| Compound | Space group | Case | Method | Remark | Result | expt. |
|---|---|---|---|---|---|---|
| rutile GeO2 | No. 136 | - | LAK | - | cell volume per atom 9.5 A^3/atom | volume 9.20 Å³/atom (diffraction) |
| CuGa3K2Se6 | No. 15 | - | GGA-PBE | - | a 11.192 Å; b-axis length 11.222 Å; lattice parameter c 21.122 Å | - |
| Ti2AlC MAX phase | P63/mmc | - | revPBE+D3 | without LO-TO splitting | highest-frequency Γ mode without LO–TO splitting 675 cm⁻¹ | - |
| low-temperature argyrodite Ag8Se6Sn | - | - | revPBE+D3 | it relaxed far from the starting structure | formation enthalpy -0.07 eV/atom | formation enthalpy -320.4 kJ/mol (EMF with Ag4RbI5 solid electrolyte) |
| HgIn2Se4 | I-4 | on the r2SCAN+rVV10 structure | mBJ | - | computed smallest direct band-gap energy E_g,dir 1.48 eV | band gap 1.45 eV |
| KAl3(SO4)2(OH)6 | R-3m | - | BLYP, Reuss's bound, as under hydrostatic pressure | - | incompressibility 38 GPa | - |
| PbCrO4 | P21/c | - | GGA-PBE | - | computed smallest direct band-gap energy E_g,dir 2.02 eV | band gap 2.3 eV |
| α-FeP4 | P21/c | - | vdW-DF-cx | - | cell volume per atom 14.2 A^3/atom | FeP4 (C2221): volume 14.13 Å³/atom (diffraction) |
| rock-salt CoO | Fm-3m | - | optB88-vdW | the mean of the levels into which its lower symmetry splits it | TO phonon frequency at Γ 358 cm⁻¹ | zone-centre TO phonon 349 cm⁻¹ (infrared) |
| S3SnZr | No. 62 | - | revPBE+D3 | without LO-TO splitting | highest-frequency Γ mode without LO–TO splitting 343 cm⁻¹ | highest zone-centre phonon 331.5 cm⁻¹ (single crystal, 5 K, Raman) |
| O20P5Rb3Ti3 | No. 29 | - | RPBE | - | computed bandgap energy 2.52 eV | band gap 3.54 eV (orthorhombic, UV-Vis diffuse reflectance) |
| Ba2Ge2O8Ti | No. 35 | - | PBE0 | - | formation enthalpy -2.59 eV/atom | - |
| β-Bi2Mo2O9 | - | - | r²SCAN+rVV10 | the highest of several in any direction | LO phonon frequency at Γ 922 cm⁻¹ | - |
| Ga4S7Sn | No. 7 | - | r²SCAN0 | - | computed smallest direct band-gap energy E_g,dir 4.44 eV | band gap 3.1 eV |
| AsRb3S11Ta2 | No. 9 | at the r2SCAN+rVV10 geometry | LC-ωPBE | - | computed bandgap energy 7.70 eV | optical gap 2.21 eV (powder, electronic absorption spectroscopy) |
| BiCuOSe | No. 129 | - | BEEF-vdW | - | formation enthalpy -0.65 eV/atom | - |
| cubic O2U | - | - | revTPSS | - | incompressibility 206 GPa | bulk modulus 207 GPa (energy-dispersive high-pressure XRD) |
| Ba2GdInSe5 | Cmc21 | on the r2SCAN+rVV10 structure | HISS | - | computed smallest direct band-gap energy E_g,dir 2.36 eV | band gap 2.24 eV (diffuse reflectance) |
| cubic Laves phase Pt2Tm | - | - | revTPSS | - | formation enthalpy -1.09 eV/atom | - |
| Ba4Ga4Se12Sn | No. 114 | - | B3LYP | - | computed smallest direct band-gap energy E_g,dir 2.54 eV | band gap 2.16 eV (tetragonal) |
| B12H10O24Zn | No. 14 | - | HSEsol | - | a 11.444 Å; b-axis length 8.542 Å; lattice parameter c 8.616 Å; β 101.99 deg | - |
| rock salt TeTm | - | explicit 4f valence electrons | revPBE | - | TO phonon frequency at Γ 111 cm⁻¹ | zone-centre TO phonon 115 cm⁻¹ (IR reflectivity) |
| CeO4P | No. 14 | - | HSE | - | cell volume per atom 12.6 A^3/atom | volume 12.48 Å³/atom (diffraction) |
| pyrochlore Nd2O7Zr2 | - | - | r²SCANh | - | a 10.691 Å | a = 10.691 Å (cubic pyrochlore, 300 K, powder XRD) |
| magnesite (MgCO3) | R-3c | - | PBE0 | - | cell volume per atom 9.3 A^3/atom | volume 9.31 Å³/atom (297 K, diffraction) |
| Cs2Hg3S4 | No. 72 | at the r2SCAN+rVV10 geometry | G₀W₀@r²SCAN | - | computed bandgap energy 3.34 eV | band gap 2.81 eV (direct) |
| olivine-type S4Tm2Zn | - | - | r²SCAN0 | 4f levels left out | computed bandgap energy 4.31 eV | band gap 3.6 eV (olivine type) |
| MnO4Pb2 | No. 114 | - | revPBE | - | formation enthalpy -1.27 eV/atom | - |
| K2AgVS4 | Fddd | - | vdW-DF2 | - | computed smallest direct band-gap energy E_g,dir 1.35 eV | - |
| rhombohedral SbI3 | R-3 | - | MS2 | - | formation enthalpy -0.33 eV/atom | formation enthalpy -23 kcal/mol (BiI3 type, 298 K) |
| Cu2Sb-type Mn2Sb | - | - | PBE0 | - | cell volume per atom 20.3 A^3/atom | volume 18.17 Å³/atom (diffraction) |
| β-O3U | - | - | PBE0 | - | computed bandgap energy 4.14 eV | band gap 2.17 eV (experimental value quoted from Idriss) |